First-principles data

Fe3NiP4 (space group Pm) (+3% uniaxial strain along [100]) was studied in optB88-vdW, where its near-Fermi-level density of states (DOS, window half-width ≈ 0.2 eV) equals 0.437 states/eV per atom, its energy relative to the unstrained structure equals 9.993 meV per atom and its uniaxial stress (+ tensile, − compressive) equals 8.897 GPa.
In experiments on Zn3Nb (Pm-3m), the volume is 15.22 Å³/atom (diffraction). Within r2SCAN, L12 Zn₃Nb (space group Pm3̄m) is found to have a volume per atom of 14.8 Å3/atom.